When MnAg5Al (P4/mmm) is calculated with GGA-PBEsol, the crystallographic density D_x is 8.552 g/cc, the nearest-neighbor distance averaged over all atoms is 2.658 Å, the lattice parameter along the a axis is 4.262 Å, the lattice constant c is 6.642 Å and the avg. 1NN shell distance (Ag site) is 2.865 Å.

We ran GGA-PBEsol on Na1 O3 U1 (Pm-3m) and found that its cell volume per atom is 15.4 Å³ per atom. In experiments on Na1 O3 U1 (Pnma), the volume is 14.11 Å³/atom (diffraction).